Simulation summary

Formula & Symmetry & System & Functional & Remark & Result & expt. \\
\hline
ordered BaZr0.5Ti0.5O3 & P4/mmm, #123 & at 6 GPa & PW91 & - & mean atomic volume 13.7 Å^3/atom & - \\
CoNiAl2 & P4/mmm & - & MACE-MPA-0 (machine-learned potential) & - & minimum optical phonon frequency ω_min at the Γ point (imaginary modes negative) 160.7 1/cm & - \\
alpha-PbO & P4/nmm & -1.5% biaxial strain in the (001) plane, other dimensions held & DFT (LDA) & - & elastic strain energy 4.952 meV atom⁻¹; half-trace of the in-plane stress tensor (compression negative) -2.666 GPa & - \\
ScTi6Mo & P-6m2, #187 & - & DFT-PBE & - & average DOS within approximately ±0.2 eV of the Fermi level 1.368 states/eV per atom & - \\
InP & - & - & GW (G0W0@LDA) & - & calculated electronic band gap 0.99 eV & band gap = 1.34 eV (298 K) \\
MgSb2O6 & Cmmm, #65 & - & PBEsol+D3(BJ) & doubtful: it includes the strain energy of another functional's geometry & formation energy per atom -1.84 eV per atom & MgSb2O6 (P42/mnm): formation enthalpy = -1733 kJ/mol (at 298 K, from the Gibbs energy and entropy) \\
W3S4Se2 & - & sheet & DFT (LDA) & doubtful & IP 5.54 eV & - \\
ScTaReZn & F-43m, #216 & - & DFT-PBE & - & average DOS within approximately ±0.2 eV of the Fermi level 0.633 states/eV per atom; average Fermi velocity 3.350 10⁵ m/s & - \\